Q: What does r²SCAN give for GaNiPdZn (P4mm)?
A: The ΔE_f is -0.4 eV atom⁻¹.

Q: What does r²SCAN+U give for BaEuO4V (C2)?
A: The ΔE_f is -3.0 eV atom⁻¹.

Q: What does r²SCAN+rVV10 give for Y2GeSb (Cmcm)?
A: The ΔE_f is -1.1 eV atom⁻¹.

Task: estimate the r²SCAN result for Ca2Ga4MnPt3 (P-4m2).
Answer: ΔE_f -0.8 eV atom⁻¹

Task: estimate the r²SCAN+rVV10 result for Bi4La5Sb (I4/m).
Answer: ΔE_f -1.3 eV atom⁻¹

Q: What does r²SCAN give for La4Rh3Si (Pmm2)?
A: The ΔE_f is -0.8 eV atom⁻¹.

Task: estimate the r²SCAN result for Na3In(PO4)2 (P21/c).
Answer: ΔE_f -2.4 eV atom⁻¹

Q: What does r²SCAN+rVV10 give for Ba8Pt3S (R-3m)?
A: The ΔE_f is -0.9 eV atom⁻¹.

Task: estimate the r²SCAN result for Eu3NbO7 (P-1).
Answer: ΔE_f -3.2 eV atom⁻¹

Q: What does r²SCAN give for B2HfO6Ra (R-3c)?
A: The ΔE_f is -3.2 eV atom⁻¹.

Q: What does r²SCAN+rVV10 give for CH7ClCuN2O6 (Pnma)?
A: The ΔE_f is -0.5 eV atom⁻¹.

Q: What does r²SCAN+rVV10 give for Br4CaPu (C2/m)?
A: The ΔE_f is -2.0 eV atom⁻¹.

Q: What does r²SCAN give for C2K2O4 (Pbam)?
A: The ΔE_f is -1.7 eV atom⁻¹.
Experiment gives it a formation enthalpy of -1347 kJ/mol (powder, 298.15 K, solution calorimetry).

Q: What does r²SCAN give for Al3CaCu2 (Cmcm)?
A: The ΔE_f is -0.3 eV atom⁻¹.

Task: estimate the r²SCAN+rVV10 result for P5SeSr8 (I-4).
Answer: ΔE_f -1.4 eV atom⁻¹

Q: What does r²SCAN+rVV10 give for HgO2Rb6 (P-31m)?
A: The ΔE_f is -0.7 eV atom⁻¹.